DFT results

Hf2Zr2C3N in R-3m
functional: PET-OMat-S (machine-learned potential)
softest optical mode frequency at q = 0 (negative if unstable): 83.34 cm-1

LaAuAl3 in I4mm
functional: PW91
DOS within ~0.2 eV of E_F: 0.258 states/eV per atom

wurtzite InP in P63mc
functional: r2SCAN+rVV10
elastic tensor component C33: 139.2 GPa
elastic tensor component C44: 27.79 GPa
Poisson's ratio (Voigt–Reuss–Hill average): 0.294
H_V (empirical estimate): 5.095 GPa
aggregate compressional wave velocity V_P: 4.932 km/s
aggregate shear-wave velocity V_S: 2.665 km/s
observed: InP (F-43m): Poisson's ratio = 0.36, microindentation hardness = 540 kgf/mm², longitudinal speed of sound = 5.13 km/s, transverse speed of sound = 3.1 km/s

HfMnPt in P-62c
functional: DFT-PBE
formation energy from the elements: -0.55 eV per atom

TaTe4 in P4/mcc
functional: DFT (LDA)
cell volume per atom: 27.8 Å³/atom
observed: TaTe4 (P4cc): volume = 28.89 Å³/atom (diffraction)

LuF3 in P-3m1, +1.2% biaxial strain in the (0001) plane
functional: DFT-PBE
unit cell dimension a: 3.919 angstrom
unit-cell edge length c: 4.245 angstrom
mass density: 6.822 g/cm³
⟨d_NN⟩: 2.212 angstrom
shortest F–X distance (X in the first shell): 2.122 angstrom
d_max from F to its first coordination shell: 2.414 angstrom
observed: unstrained LuF3 (orthorhombic, Pnma): density = 8.3 g/cm³ (298 K)

SnPbZr2O6 in P4/mmm
functional: MACE-MPA-0 (machine-learned potential)
formation energy from the elements: -2.48 eV per atom

K2MoCl6 in Fm-3m, +2.25% biaxial strain in the (111) plane, other dimensions held
functional: DFT-PBEsol
⟨d_NN⟩: 2.608 angstrom
shortest Mo–X distance (X in the first shell): 2.369 angstrom
d_max from Mo to its first coordination shell: 2.369 angstrom

Sn3SSe2 in Immm
functional: DFT-PBEsol
calculated energy gap: 0.00 eV

AlB5N5P in P3m1
functional: rev-vdW-DF2
DOS within ~0.4 eV of E_F: 0.154 states/eV per atom

CoFe in Cmmm
functional: DFT-PBEsol
net magnetic moment μ: 2.17 μB per atom
observed: CoFe (Pm-3m): saturation moment per atom = 2.4 μB (nearly complete atomic order)

Sn3ZrS4Se4 in P-3m1
functional: PET-OMAD-S+D3(BJ) (machine-learned potential)
elastic tensor component C44: 15.63 GPa
Poisson's ratio (Voigt–Reuss–Hill average): 0.260

In3GaSbAs3 in Pm
functional: DFT-PBE
remark: without LO-TO splitting
ω_max(Γ): 220 cm-1

zinc blende GaBi, at 4 GPa
functional: DFT-PBE
remark: doubtful
DOS within ~0.2 eV of E_F: 0.089 states/eV per atom

NbZr3O8 in Pmmm
functional: vdW-DF-cx
calculated energy gap: 0.00 eV

In2GaAlO6 in R3
functional: DFT-PBE
unit cell dimension a: 5.260 angstrom
unit-cell edge length c: 13.79 angstrom
mass density: 6.367 g/cm³
⟨d_NN⟩: 1.974 angstrom
shortest Ga–X distance (X in the first shell): 1.964 angstrom
d_max from Ga to its first coordination shell: 2.135 angstrom